Simulation summary

DFT (r2SCAN) run on BiO5Sr3 [#1] finished: volume = 17.1 Å³/atom
DFT (r2SCAN) run on Ga3Si2Ti [#51] finished: volume = 17.0 Å³/atom
r2SCAN+rVV10 run on O5Sb2Sn2 [#10] finished: volume = 15.5 Å³/atom
DFT (r2SCAN) run on Ba3KLa4O24V8 [#123] finished: volume = 11.8 Å³/atom
DFT (r2SCAN) run on MoN3Y2 [#6] finished: volume = 12.9 Å³/atom
DFT (PBEsol) run on BCoMn [#62] finished: volume = 8.8 Å³/atom
r2SCAN+rVV10 run on HfNb2O7 [#62] finished: volume = 12.2 Å³/atom
DFT (r2SCAN) run on ordered W0.5Mo1.5N3 [#189] finished: volume = 11.0 Å³/atom
DFT (r2SCAN) run on Ba3MnGe4Sb2 [Cmcm] finished: volume = 29.5 Å³/atom
DFT (r2SCAN) run on LuO3V [#62] finished: volume = 10.9 Å³/atom
r2SCAN+U run on F4Li2Zn [#227] finished: volume = 10.1 Å³/atom
hybrid DFT (HSE06) run on Cu3La2NaO6 [#123] finished: volume = 14.0 Å³/atom
DFT (r2SCAN) run on Pt2O3 [Cccm] finished: volume = 12.9 Å³/atom
r2SCAN+rVV10 run on Bi2IrO5 [#12] finished: volume = 14.5 Å³/atom
r2SCAN+rVV10 run on Sb5Sn3Ti [#218] finished: volume = 27.3 Å³/atom
r2SCAN+U run on Cu2O5S [#96] finished: volume = 10.8 Å³/atom; vs experiment: Cu2O5S (C2/m): volume = 11.94 Å³/atom (diffraction)
r2SCAN+U run on GeNiO2 [#1] finished: volume = 12.6 Å³/atom
DFT (r2SCAN) run on Cu2O4Si [#121] finished: volume = 11.4 Å³/atom
r2SCAN+U run on CoMnIn2O6 [Pm] finished: volume = 11.5 Å³/atom
hybrid DFT (HSE06) run on K5Ag6TbCu2F32 [P2] finished: volume = 16.7 Å³/atom
DFT (r2SCAN) run on NbNi2Ti [#6] finished: volume = 13.6 Å³/atom
r2SCAN+U run on CrIn2O3 [#8] finished: volume = 14.6 Å³/atom
r2SCAN+rVV10 run on O5Pt2Se [#2] finished: volume = 13.7 Å³/atom
DFT (r2SCAN) run on GaNTi [#156] finished: volume = 12.7 Å³/atom